DFT results

PW91 predicts that the PdNi(101̄0) surface (space group R3̄m) (5.4 Å film) has a magnetic moment per atom of 0.56 Bohr magnetons per atom.

DFT (PBEsol) gives the O3-type sodium thiochromite(112̄0) surface (space group R3̄m) (3.5 Å film) a surface energy per unit area of 0.61 J/m².

When MgO (Fm-3m) is measured, the band gap is 7.83 eV (rock salt). hybrid DFT (HSE06) predicts that MgO (space group Fm-3m) has a calculated smallest valence-to-conduction band gap at the same k-point of 6.203 eV.

PET-OMat-S (machine-learned potential) gives FeCoPdNi (space group Pmmm) a shear modulus (VRH average) of 82.89 GPa, a polycrystalline Young's modulus (Hill) of 215.5 GPa and a ν_VRH of 0.300.

PET-OMAD-S (machine-learned potential) gives the YGa₂(112̄0) surface (space group P6/mmm) (6.4 Å film) a surface energy per unit area of 1.24 J/m².

DFT (PBEsol) predicts that the ThCr2Si2-type BaRu₂As₂(101) surface (space group I4/mmm) (4.0 Å film) has an electron affinity (EA) of 3.92 eV.

DFT (r2SCAN) gives the (100) surface of YMnAs2 (space group P4/nmm) (3.9 Å film) (remark: doubtful) a work function φ of 3.94 eV.

DFT (PBEsol) gives the (100) surface of silver metagermanate (Ag₂GeO₃) (space group Pmmn) (7.6 Å film) an average distance from each atom to its closest neighbor of 1.885 Å, a slab thickness between the outermost nuclei of 7.051 Å and a shortest interatomic distance of 1.679 Å.

SevenNet-0 (machine-learned potential) gives a sheet of MgBr2 a mean in-plane stiffness (2D Young's modulus) of 22.16 N/m.

MACE-MPA-0 (machine-learned potential) gives the Mn_{Nb} defect in NbNiSi (space group F4̄3m) (1 in 8) an energy of substitution of 0.02 eV.

DFT (PBE) gives the InTaS₂Se₂(001) surface (space group P2₁/c) (12.7 Å film) (remark: doubtful: it includes the strain energy of another functional's geometry) a surface energy per unit area of 0.06 J/m².

DFT (PBEsol) gives the O_{C} defect (next to 3 Ge and 1 Si) in GeSi₃C (space group P1) (1 in 6) an a-axis lattice constant of 3.614 Å, a unit-cell parameter b of 5.023 Å, a c-axis lattice parameter of 9.436 Å, a mean dopant-site bond length (CN = 4) of 2.187 Å and a per-atom volume change ΔV/V_0 of -0.079 %.

PBE+D3(BJ) predicts that the GeSnO₄(010) surface (space group Cmmm) (6.6 Å film) has an electron affinity (EA) of 6.18 eV.

In the lab, bulk Hf3SeS5 (alloy, P-3m1) shows a band gap of 1.73 eV (300 K, optical absorption edge). DFT (PBE) gives a 2D sheet of Hf₃SeS₅ (space group P31m) (1 layer) a calculated smallest valence-to-conduction band gap at the same k-point of 1.783 eV.

Measurements on PdSi (Pnma) find a formation enthalpy of -57.7 kJ/mol (298 K). revPBE predicts that PdSi (space group P213) (remark: doubtful: it includes the strain energy of another functional's geometry) has a formation energy per atom of -0.35 eV per atom.

DFT (LDA) predicts that the CoFe(110) surface (space group Pm3̄m) (11.7 Å film) has a work function φ of 5.23 eV.